Simulation summary

In4PSb3 (Pmm2)
functional: PBEsol
incompressibility: 47 GPa

Ti$_2$S$_3$O (Amm2, orthorhombic), +1.6% [010] uniaxial strain
functional: PET-OMat-S (machine-learned potential)
V/N: 17 Å³ per atom

ordered Ta$_{0.4}$Nb$_{0.6}$N (P$\bar{6}$m2, hexagonal), +1.6% (0001) biaxial strain, out-of-plane dimension fixed
functional: PBEsol
remark: doubtful
near-Fermi-level density of states (DOS, window half-width ≈ 0.2 eV): 0.085 states/eV per atom

cubic SrTiO3 (Pm-3m)
functional: rigid-ion Morse (force field)
V/N: 12 Å³ per atom
lab value: volume 11.85 Å³/atom (diffraction)

ordered Cd$_{0.75}$Mg$_{0.25}$Se$_{0.75}$Te$_{0.25}$ (P3m1, trigonal), +0.5% [11$\bar{2}$0] uniaxial strain
functional: PBEsol
lattice parameter a: 4.361 Å
lattice constant c: 14.22 Å
mass density: 5.128 g cm⁻³
mean nearest-neighbor separation: 2.637 Å
shortest Te–X distance (X in the first shell): 2.734 Å
longest Te–neighbour distance in the first coordination sphere: 2.805 Å

spinel MoNa$_2$O$_4$
functional: PBEsol
static dielectric constant ε$_0$: 6
lab value: static permittivity 4.1 (ceramic, microwave, 13.394 GHz)

Co3PtGeSi3 (R3), +1.5% biaxial strain in the (11-20) plane, other dimensions held
functional: PET-OMat-S (machine-learned potential)
strain energy: 7.065 meV/atom
half-trace of the in-plane stress tensor (compression negative): 5.796 GPa

HfPbLi$_2$Se$_4$ (Pmm2, orthorhombic)
functional: PET-OMat-S (machine-learned potential)
V/N: 24 Å³ per atom